Calculated properties

Q: What does r2SCAN give for Sc6Pb5 (space group Ibam)?
A: The rigidity modulus is 39.8 GPa, the Young modulus is 99.9 GPa, the Poisson's ratio is 0.26, the theoretical density is 8.03 g/cc, the inverse volume compressibility is 67.7 GPa and the A_U is 0.10.

Q: What does r2SCAN give for Ca4PdZn (space group P4/mmm)?
A: The rigidity modulus is 16.8 GPa, the Young modulus is 42.4 GPa, the Poisson's ratio is 0.26, the theoretical density is 3.15 g/cc, the inverse volume compressibility is 29.0 GPa and the A_U is 0.24.

Task: estimate the r2SCAN result for Nb2Ni3Si (space group R-3m).
Answer: rigidity modulus 123 GPa, Young modulus 312 GPa, Poisson's ratio 0.27, theoretical density 8.36 g/cc, inverse volume compressibility 224 GPa and A_U 0.01

Q: What does r²SCAN+rVV10 give for CaLa3Y2Se6 (space group C2/m)?
A: The rigidity modulus is 37.4 GPa, the Young modulus is 96.3 GPa, the Poisson's ratio is 0.29, the theoretical density is 5.88 g/cc, the inverse volume compressibility is 75.2 GPa and the A_U is 2.8.

Task: estimate the r2SCAN result for Sc2CoNi (space group P4/mmm).
Answer: rigidity modulus 61.8 GPa, Young modulus 155 GPa, Poisson's ratio 0.26, theoretical density 5.50 g/cc, inverse volume compressibility 107 GPa and A_U 0.01

Task: estimate the r2SCAN result for Y6RhGa2 (space group P-62m).
Answer: rigidity modulus 27.0 GPa, Young modulus 71.2 GPa, Poisson's ratio 0.32, theoretical density 5.57 g/cc, inverse volume compressibility 64.7 GPa and A_U 0.58

Q: What does r2SCAN give for La3Cu4P4F2 (space group I4/mmm)?
A: The rigidity modulus is 51.5 GPa, the Young modulus is 133 GPa, the Poisson's ratio is 0.29, the theoretical density is 6.36 g/cc, the inverse volume compressibility is 107 GPa and the A_U is 0.32.

Task: estimate the r2SCAN result for VCrAs2 (space group Pmc21).
Answer: rigidity modulus 76.8 GPa, Young modulus 181 GPa, Poisson's ratio 0.18, theoretical density 6.41 g/cc, inverse volume compressibility 94.7 GPa and A_U 0.62

Q: What does r2SCAN give for Ba2WN3 (space group P-1)?
A: The rigidity modulus is 31.8 GPa, the Young modulus is 84.1 GPa, the Poisson's ratio is 0.32, the theoretical density is 7.02 g/cc, the inverse volume compressibility is 77.3 GPa and the A_U is 0.61.

Q: What does r2SCAN give for hexagonal close-packed palladium?
A: The rigidity modulus is 51.3 GPa, the Young modulus is 141 GPa, the Poisson's ratio is 0.37, the theoretical density is 11.8 g/cc, the inverse volume compressibility is 182 GPa and the A_U is 0.99.
Measurements on Pd (Fm-3m) find a shear modulus of 44 GPa (ultrasonic pulse-echo overlap), a Young's modulus of 117 GPa (99.5% purity) and a Poisson's ratio of 0.39 (polycrystal, 295 K). Measurements on Pd (cubic, Fm-3m) find a density of 12 g/cm³ (293 K). Measurements on Pd (fcc, Fm-3m) find a bulk modulus of 180 GPa.

Task: estimate the r2SCAN result for Ba2CuWO6 (space group I4/mmm).
Answer: rigidity modulus 64.1 GPa, Young modulus 165 GPa, Poisson's ratio 0.29, theoretical density 7.61 g/cc, inverse volume compressibility 120 GPa and A_U 0.62

Task: estimate the r2SCAN result for Y3IrAl3Si2 (space group P-62m).
Answer: rigidity modulus 78.7 GPa, Young modulus 189 GPa, Poisson's ratio 0.20, theoretical density 5.69 g/cc, inverse volume compressibility 106 GPa and A_U 0.33

Q: What does r2SCAN give for Y4Ir13Si9 (space group Pmmn)?
A: The rigidity modulus is 96.6 GPa, the Young modulus is 253 GPa, the Poisson's ratio is 0.31, the theoretical density is 12.6 g/cc, the inverse volume compressibility is 224 GPa and the A_U is 0.02.

Task: estimate the r2SCAN result for Ba3AgZn3 (space group C2/m).
Answer: rigidity modulus 4.6 GPa, Young modulus 13.0 GPa, Poisson's ratio 0.41, theoretical density 5.21 g/cc, inverse volume compressibility 22.6 GPa and A_U 6.3

Q: What does r2SCAN give for Ti4Co7Ge6 (space group Im-3m)?
A: The rigidity modulus is 107 GPa, the Young modulus is 267 GPa, the Poisson's ratio is 0.24, the theoretical density is 7.83 g/cc, the inverse volume compressibility is 174 GPa and the A_U is 0.01.

Q: What does r2SCAN give for La2Ni7Al3 (space group P2/m)?
A: The rigidity modulus is 52.0 GPa, the Young modulus is 137 GPa, the Poisson's ratio is 0.32, the theoretical density is 7.00 g/cc, the inverse volume compressibility is 125 GPa and the A_U is 0.28.

Q: What does r2SCAN give for Cu3Au4Al2 (space group C2/m)?
A: The rigidity modulus is 29.8 GPa, the Young modulus is 83.9 GPa, the Poisson's ratio is 0.41, the theoretical density is 12.9 g/cc, the inverse volume compressibility is 153 GPa and the A_U is 5.6.

Q: What does r2SCAN give for Ca3PtZn8 (space group R-3m)?
A: The rigidity modulus is 37.7 GPa, the Young modulus is 96.5 GPa, the Poisson's ratio is 0.28, the theoretical density is 6.44 g/cc, the inverse volume compressibility is 72.3 GPa and the A_U is 0.30.

Task: estimate the r2SCAN result for Sr4AgZn (space group P4/mmm).
Answer: rigidity modulus 10.6 GPa, Young modulus 26.6 GPa, Poisson's ratio 0.26, theoretical density 3.85 g/cc, inverse volume compressibility 18.0 GPa and A_U 0.15

Task: estimate the r2SCAN result for Y2ZrIr2In3 (space group Amm2).
Answer: rigidity modulus 40.9 GPa, Young modulus 108 GPa, Poisson's ratio 0.32, theoretical density 9.42 g/cc, inverse volume compressibility 99.9 GPa and A_U 0.93

Task: estimate the r2SCAN result for ordered W0.25Mo0.75 (space group Pm-3n).
Answer: rigidity modulus 114 GPa, Young modulus 300 GPa, Poisson's ratio 0.32, theoretical density 12.3 g/cc, inverse volume compressibility 279 GPa and A_U 1.0

Q: What does r2SCAN give for Mg2IrAg (space group Fm-3m)?
A: The rigidity modulus is 32.2 GPa, the Young modulus is 88.1 GPa, the Poisson's ratio is 0.37, the theoretical density is 9.04 g/cc, the inverse volume compressibility is 110 GPa and the A_U is 10.

Task: estimate the r²SCAN+rVV10 result for bayerite Al(OH)3 (space group P21/c).
Answer: rigidity modulus 27.0 GPa, Young modulus 71.0 GPa, Poisson's ratio 0.31, theoretical density 2.59 g/cc, inverse volume compressibility 59.7 GPa and A_U 11
Experiment gives Al(OH)3 (gibbsite, P21/c) a density of 2.35 g/cm³ (specific gravity). Experiment gives Al(OH)3 (phase not stated) a bulk modulus of 49 GPa.

Task: estimate the r2SCAN result for LaRu2SiAs (space group I4mm).
Answer: rigidity modulus 83.4 GPa, Young modulus 206 GPa, Poisson's ratio 0.23, theoretical density 8.10 g/cc, inverse volume compressibility 122 GPa and A_U 0.43